[PET-OMAD-S (machine-learned potential)] monoclinic Ti2TaNbCu8 (C2/m): frequency of the lowest Γ-point optical mode (negative values denote imaginary frequencies) = 74.70 1/cm
[HSE06 hybrid DFT] rhombohedral Y2SH4 (R-3m): calculated VBM–CBM gap = 1.9 eV
[r2SCAN+rVV10] cubic CO (P213): cell volume per atom = 19 Å³/atom
[HSE06+D3(BJ)] BiGaO3 (R-3): formation energy from the elements = -1.5 eV/atom
[GGA-PBEsol] Zn7S2Se2Te3 (R3m): frequency of the lowest Γ-point optical mode (negative values denote imaginary frequencies) = 25.46 1/cm
[GGA-PBEsol] monoclinic SnGe2SeS2 (Cm): highest zone-center phonon frequency of the computed cell = 249.8 1/cm
[HSE03] trigonal Sr3Ti2ZrO9 (P-3m1), (0001) in-plane biaxial strain of -1.2%: calculated VBM–CBM gap = 3.5 eV
[r2SCAN meta-GGA] monoclinic Sr2PbS4 (P21/m): frequency of the lowest Γ-point optical mode (negative values denote imaginary frequencies) = -80.31 1/cm, average electronic part of the relative permittivity = 5.188, n_∞ (orientational average) = 2.278
[LAK] Rb2NaAgTiSe4 (C222): cell volume per atom = 32 Å³/atom
[TM] TiCoPtGa (I-4m2), at 8 GPa: mean density of states in a window of roughly ±0.2 eV centred on E_F = 0.313 states/eV per atom, mean carrier speed at the Fermi energy = 2.455 10⁵ m/s
[N12-SX] hexagonal NbNiSn (P63/mmc): mean density of states in a window of roughly ±0.2 eV centred on E_F = 0.347 states/eV per atom
[r2SCAN meta-GGA] monoclinic YNbO4 (P2/c): calculated minimum direct band gap = 4.194 eV [experiment: YNbO4 (C2/c): optical gap = 4.4 eV (at an unstated temperature, from Tauc plots of transmittance, on a single crystal)]
[GGA-PBEsol] hexagonal ZrNbGaC (P63mc): ab-plane electron-phonon resistivity at room temperature = 24.95 μΩ cm, phonon contribution to the c-axis resistivity at room temperature = 21.52 μΩ cm, electron-phonon mass enhancement parameter λ = 0.244, conduction-electron mean free path at room temperature = 10.02 nm
[vdW-DF2] tetragonal Lu2RuAgC (P4/mmm): formation energy from the elements = -0.5 eV/atom
[BLYP] Fe2NiPd (Cmmm): net spin moment = 1.6 μ_B/atom
[GFN1-xTB (tight binding)] rock salt GaP (Fm-3m): relative energy vs. the sphalerite-type polymorph = 353.5 meV per atom
[GGA-PBEsol] CsKPt3Se4 (Fmm2): formation energy from the elements = -0.7 eV/atom
[rVV10] PdTeO3 (P21/m), -0.5% biaxial strain in the (001) plane: ΔE vs. the undeformed cell = 0.111 meV per atom, average in-plane stress (σ_xx + σ_yy)/2 (tensile > 0) = -0.228 GPa
[r2SCAN+rVV10] monoclinic ZrHfSe4 (C2/m): frequency of the lowest Γ-point optical mode (negative values denote imaginary frequencies) = 59.71 1/cm
[PET-OMAD-S (machine-learned potential)] CdHg4SSe4 (I-4m2): cell volume per atom = 28 Å³/atom
[r2SCAN meta-GGA] trigonal MgCdSSe (P3m1), under 4 GPa: frequency of the lowest Γ-point optical mode (negative values denote imaginary frequencies) = 48.47 1/cm, directionally averaged lattice thermal conductivity κ_L at room temperature = 6.564 W/(m·K), lattice thermal conductivity perpendicular to the c axis at room temperature = 7.414 W/(m·K), lattice thermal conductivity κ_L along c at room temperature = 4.863 W/(m·K), Tr(κ_L)/3 at room temperature with zero isotopic mass variance = 6.717 W/(m·K)
[HISS+SOC] monoclinic Bi3SbO2Te4 (Cm): calculated minimum direct band gap = 0.485 eV
[BEEF-vdW] tetragonal Ti3Pd2 (I4/mmm): formation energy from the elements = -0.4 eV/atom
[r2SCAN meta-GGA] rhombohedral VMo2CrO6 (R3), under 6 GPa: a-axis length = 4.601 Å, c lattice constant = 15.66 Å, crystallographic density D_x = 6.783 g/cc, mean nearest-neighbour distance = 1.967 Å, shortest Cr–neighbor distance in the first coordination shell = 1.954 Å, maximum distance from Cr to its first-shell neighbors = 2.032 Å